BN [F$\bar{4}$3m, cubic] (under uniaxial strain of -1% in the [001] direction) was studied in HSE06 hybrid DFT, where its calculated smallest direct gap equals 10.42 eV. Experimentally, BN (hexagonal (layered), P63/mmc) has a smallest direct gap of 6.42 eV (film, 300 K, photocurrent excitation spectroscopy).

Within HSE06 hybrid DFT, SnSc$_4$O$_8$ [C2/m, monoclinic] (fixed Ga$_4$SnO$_8$ cell) is found to have a calculated smallest direct gap of 5.916 eV.

Within HSE06 hybrid DFT, AlBN$_2$ [P$\bar{4}$m2, tetragonal] is found to have a calculated smallest direct gap of 4.508 eV.

Within WC, ordered Mg$_{0.25}$Cd$_{0.75}$S$_{0.75}$Se$_{0.25}$ [P3m1, trigonal] is found to have a calculated smallest direct gap of 0.931 eV.

Within HSE06 hybrid DFT, AlGa$_2$P$_3$ [I$\bar{4}$m2, tetragonal] ((001)-plane biaxial strain: +3%) is found to have a calculated smallest direct gap of 2.067 eV.

Al$_6$P$_5$As [C222, orthorhombic] (under uniaxial strain of +2.4% in the [010] direction) was studied in HSE06 hybrid DFT, where its calculated smallest direct gap equals 2.140 eV.

Within HSE06 hybrid DFT, InGa6P5As2 [R3m] (-2.25% uniaxial strain along [11-20], other dimensions held) is found to have a calculated smallest direct gap of 1.268 eV, an energy relative to the unstrained cell of 5.488 meV/atom and a uniaxial stress, positive in tension of -3.650 GPa.

Within HSE06 hybrid DFT, BiLiCl$_6$ [P312, trigonal] is found to have a calculated smallest direct gap of 1.787 eV, a shear modulus (Hill average) of 3.60 GPa, a Young's modulus (Hill average) of 9.86 GPa, an elastic constant C11 of 22.09 GPa, an elastic constant C12 of 9.25 GPa and an elastic constant C13 of 5.32 GPa.

Within DD-RSH-CAM, Al$_2$Ga$_4$P$_3$As$_3$ [P$\bar{4}$m2, tetragonal] (under uniaxial strain of +1.5% in the [100] direction) is found to have a calculated smallest direct gap of 1.997 eV.

Pb4MgTeSe4 [I4/m] (on the lattice of Pb4CdTeSe4) was studied in r2SCAN meta-GGA, where its calculated smallest direct gap equals 1.391 eV.

ordered In$_{0.5}$Ga$_{0.5}$S [R3m, rhombohedral] (fixed InGaSe$_2$ cell) was studied in TASK, where its calculated smallest direct gap equals 1.766 eV.

SbSeBr [P6$_3$mc, hexagonal] was studied in r2SCANh, where its calculated smallest direct gap equals 1.457 eV.

Within HSE06 hybrid DFT, ordered CdS$_{0.25}$Se$_{0.75}$ [I$\bar{4}$2m, tetragonal] is found to have a calculated smallest direct gap of 1.615 eV.

Within HSE06+D3(BJ), HfTeHBr [R3m, rhombohedral] is found to have a calculated smallest direct gap of 2.482 eV and a hole mass (harmonic mean over directions) of 0.586 m_e.

Within ωB97X, Sr$_2$KSbO [P4/mmm, tetragonal] is found to have a calculated smallest direct gap of 5.156 eV.

Within DSH, Mg2NF [I41/amd] (at 10 GPa) is found to have a calculated smallest direct gap of 5.148 eV.